compound; space group; case; method; remark; result; experiment
Mn2ZnAs2; P-3m1; -; GGA-PBEsol; -; "a-axis lattice constant 3.836 angstrom; c 6.555 angstrom"; a = 4.099, c = 6.572 Å (diffraction)
zircon (ZrSiO4); -; on the r2SCAN structure; G0W0 from r2SCAN, plus r2SCAN's shift by spin-orbit coupling; -; calculated bandgap energy 7.30 eV; band gap = 6.5 eV (body-centred tetragonal, approximate experimental value)
monoclinic Li3BO3; P2_1/c; on the r2SCAN+rVV10 structure; r²SCAN; of the electrons alone, at long wavelengths; "real part of the refractive index 1.59; optical anisotropy Δn 0.0673"; -
zircon-type YbVO4; -; -; HSE; -; net magnetization 0.17 μ_B/atom; -
α-BaZn2As2; Pnma; on the r2SCAN structure; HSE; -; calculated smallest direct gap 0.78 eV; -
AgTaO3; R3c; -; vdW-DF-cx; -; cell volume per atom 12.1 Å³/atom; volume = 12.10 Å³/atom (diffraction)
orthorhombic BaY2CuO5; Pnma; -; revPBE; -; high-frequency relative permittivity 6.07; -
Ni3(BO3)2; Pnnm; -; revPBE+D3; D3 may have made this false; static dielectric constant ε0 9.9; -
anosovite-type Ta3N5; -; -; HSE06+D3; without LO-TO splitting; highest Γ-point phonon frequency 936 cm^-1; Ta3N5 (orthorhombic Ta3N5, Cmcm): highest zone-centre phonon = 910 cm⁻¹ (film, 300 K, Raman spectroscopy)
tetragonal Ta5Ge3; I4/mcm; -; PBE0; -; formation energy -0.52 eV/atom; -
antifluorite Be2B; -; -; rev-vdW-DF2; -; "single-crystal elastic constant C33 263 GPa; single-crystal elastic constant C44 136 GPa; single-crystal elastic constant C66 136 GPa"; -
thenardite-type Cd2SiO4; -; -; vdW-DF2; -; cell volume per atom 13.6 Å³/atom; -